Calculated properties

compound  space group  system  method  result  expt.
C7H7NO2S4  No. 14  at 3 GPa  HSE06+D3  a-axis length 5.986 angstrom; lattice parameter b 3.753 angstrom; cell length c 39.48 angstrom; mass per unit volume 1.988 g/cm3; average nearest-neighbor distance 1.253 angstrom; shortest center-to-vertex distance in the S coordination polyhedron 1.705 angstrom  C7H7NO2S4 (P21/c): a = 6.239, b = 3.993, c = 40.372 Å (100 K, synchrotron powder X-ray diffraction, on the paper's own axes)
SnCuCl3  No. 6  -  HSE06  a-axis length 5.990 angstrom; lattice parameter b 4.151 angstrom; cell length c 6.079 angstrom; mass per unit volume 3.253 g/cm3; average nearest-neighbor distance 2.396 angstrom; lattice parameter β (conventional cell) 102.9 deg  -
Ga4AgPd3Ca2  No. 115  +1% biaxial strain in the (001) plane  r²SCAN  a-axis length 4.233 angstrom; cell length c 10.74 angstrom; mass per unit volume 6.783 g/cm3; average nearest-neighbor distance 2.665 angstrom; shortest center-to-vertex distance in the Ga coordination polyhedron 2.488 angstrom; d_max from Ga to its first coordination shell 2.572 angstrom  -
CoZrGe  No. 62  +0.5% biaxial strain in the (001) plane  r²SCAN  a-axis length 6.576 angstrom; lattice parameter b 3.942 angstrom; cell length c 7.142 angstrom; mass per unit volume 7.994 g/cm3; average nearest-neighbor distance 2.505 angstrom; shortest center-to-vertex distance in the Zr coordination polyhedron 2.729 angstrom  -
CdPbS2  No. 156  at 2 GPa  r²SCAN  a-axis length 4.125 angstrom; cell length c 7.781 angstrom; mass per unit volume 5.557 g/cm3; average nearest-neighbor distance 2.584 angstrom  -
Hf3SSeTe4  P3m1  -  r2SCAN+D3(BJ)  a-axis length 3.869 angstrom; cell length c 19.66 angstrom; mass per unit volume 7.538 g/cm3; average nearest-neighbor distance 2.755 angstrom; shortest center-to-vertex distance in the S coordination polyhedron 2.557 angstrom; d_max from S to its first coordination shell 2.557 angstrom  -
Fe2Lu2O3Se2  No. 139  -  PBEsol  a-axis length 3.798 angstrom; cell length c 18.21 angstrom; mass per unit volume 8.439 g/cm3; average nearest-neighbor distance 2.192 angstrom  -
KFr3Br4  No. 65  -  HSE06  a-axis length 10.36 angstrom; lattice parameter b 14.61 angstrom; cell length c 5.159 angstrom; mass per unit volume 4.372 g/cm3; average nearest-neighbor distance 3.580 angstrom; shortest center-to-vertex distance in the K coordination polyhedron 3.494 angstrom  -
USrBa2O6  No. 148  -  r²SCAN  a-axis length 6.332 angstrom; cell length c 15.07 angstrom; mass per unit volume 6.631 g/cm3; average nearest-neighbor distance 2.241 angstrom  -
cobalt metastannate (CoSnO3)  No. 148  -  HSE06  a-axis length 5.294 angstrom; cell length c 14.09 angstrom; mass per unit volume 6.575 g/cm3; average nearest-neighbor distance 2.036 angstrom; shortest center-to-vertex distance in the Co coordination polyhedron 2.061 angstrom; d_max from Co to its first coordination shell 2.242 angstrom  -
Cu4SiGeTe6  No. 8  -  r²SCAN  a-axis length 7.289 angstrom; lattice parameter b 12.57 angstrom; cell length c 7.288 angstrom; mass per unit volume 5.867 g/cm3; average nearest-neighbor distance 2.548 angstrom; lattice parameter β (conventional cell) 108.3 deg  -
GaAl2InSb3As  No. 6  +2% biaxial strain in the (001) plane  r²SCAN  a-axis length 7.271 angstrom; lattice parameter b 4.423 angstrom; cell length c 7.418 angstrom; mass per unit volume 4.724 g/cm3; average nearest-neighbor distance 2.626 angstrom; shortest center-to-vertex distance in the Ga coordination polyhedron 2.622 angstrom  -